{"compound": "C4H4GaI3N2", "space_group": "P-1", "system": "at 4 GPa", "experiment": "C4H4GaI3N2 (P-1): a = 7.149, b = 9.399, c = 9.517 Å (single crystal, 123 K, single-crystal X-ray diffraction, on the paper's own axes)", "method": "r2SCAN+D3(BJ)", "lattice parameter a [Å]": 6.691, "unit-cell parameter b [Å]": 8.761, "cell parameter along the c axis [Å]": 8.763, "ρ [g/cm³]": 3.984, "⟨d_NN⟩ [Å]": 1.484, "smallest first-neighbour distance of nitrogen [Å]": 1.328}
{"compound": "La2 Ni1 O6 Zn1", "space_group": "R-3, rhombohedral", "method": "r2SCAN", "lattice parameter a [Å]": 5.511, "cell parameter along the c axis [Å]": 13.15, "ρ [g/cm³]": 7.171, "⟨d_NN⟩ [Å]": 2.008}
{"compound": "HfPt4Te10", "space_group": "C2/m", "system": "at 3 GPa", "method": "r2SCAN+D3(BJ)", "lattice parameter a [Å]": 22.98, "unit-cell parameter b [Å]": 3.984, "cell parameter along the c axis [Å]": 8.773, "ρ [g/cm³]": 9.916, "⟨d_NN⟩ [Å]": 2.698, "average Hf-site bond length (6 nearest neighbors) [Å]": 2.821}
{"compound": "Cl6 Tc1", "space_group": "P-31m, trigonal", "method": "r2SCAN+rVV10", "lattice parameter a [Å]": 5.877, "cell parameter along the c axis [Å]": 5.338, "ρ [g/cm³]": 3.230, "⟨d_NN⟩ [Å]": 2.282}
{"compound": "Al1 O3 Ti1", "space_group": "Pnma, orthorhombic", "system": "-3% uniaxial strain along [010]", "method": "r2SCAN", "lattice parameter a [Å]": 5.256, "unit-cell parameter b [Å]": 6.888, "cell parameter along the c axis [Å]": 4.881, "ρ [g/cm³]": 4.617, "⟨d_NN⟩ [Å]": 1.903, "smallest first-neighbour distance of titanium [Å]": 2.042}
{"compound": "rocksalt TaC", "space_group": "Fm-3m, cubic", "system": "-2.4% biaxial strain in the (111) plane", "experiment": "unstrained TaC (Fm-3m): a = 4.456 Å; unstrained TaC (fcc, Fm-3m): density = 14.5 g/cm³", "method": "r2SCAN", "lattice parameter a [Å]": 4.416, "ρ [g/cm³]": 14.90, "⟨d_NN⟩ [Å]": 2.208, "smallest first-neighbour distance of tantalum [Å]": 2.208, "longest center-to-vertex distance in the Ta coordination polyhedron [Å]": 2.208, "strain perpendicular to the (111) plane [%]": 1.682}
{"compound": "Cu1 Pd2 Ta1", "space_group": "I4/mmm, tetragonal", "method": "PBEsol", "lattice parameter a [Å]": 3.845, "cell parameter along the c axis [Å]": 7.731, "ρ [g/cm³]": 13.29, "⟨d_NN⟩ [Å]": 2.719}
{"compound": "Al1 Au1 Se2", "space_group": "R-3m, rhombohedral", "method": "r2SCAN", "lattice parameter a [Å]": 3.752, "cell parameter along the c axis [Å]": 22.54, "ρ [g/cm³]": 6.921, "⟨d_NN⟩ [Å]": 2.448}
{"compound": "Ca3Cu3Ga6Sn2Si", "space_group": "C2", "system": "at 9 GPa", "method": "r2SCAN", "lattice parameter a [Å]": 5.715, "unit-cell parameter b [Å]": 10.65, "cell parameter along the c axis [Å]": 9.129, "ρ [g/cm³]": 6.246, "⟨d_NN⟩ [Å]": 2.556, "smallest first-neighbour distance of gallium [Å]": 2.365}
{"compound": "ZrO3", "space_group": "Cmcm", "system": "at 4.5 GPa", "method": "r2SCAN+D3(BJ)", "lattice parameter a [Å]": 3.971, "unit-cell parameter b [Å]": 13.84, "cell parameter along the c axis [Å]": 3.264, "ρ [g/cm³]": 5.156, "⟨d_NN⟩ [Å]": 1.822, "average first-shell bond length around the O site [Å]": 1.954}
{"compound": "Co3 Fe2 Ir1 Ti6", "space_group": "I4mm, tetragonal", "system": "-4.5% biaxial strain in the (110) plane", "method": "PBEsol", "lattice parameter a [Å]": 4.222, "cell parameter along the c axis [Å]": 17.04, "ρ [g/cm³]": 8.443, "⟨d_NN⟩ [Å]": 2.526, "smallest first-neighbour distance of iridium [Å]": 2.572, "longest center-to-vertex distance in the Ir coordination polyhedron [Å]": 2.587}
{"compound": "Bi2 Sb2 Te3", "space_group": "R-3m, rhombohedral", "method": "r2SCAN+rVV10", "lattice parameter a [Å]": 4.376, "cell parameter along the c axis [Å]": 42.22, "ρ [g/cm³]": 7.429, "⟨d_NN⟩ [Å]": 3.049}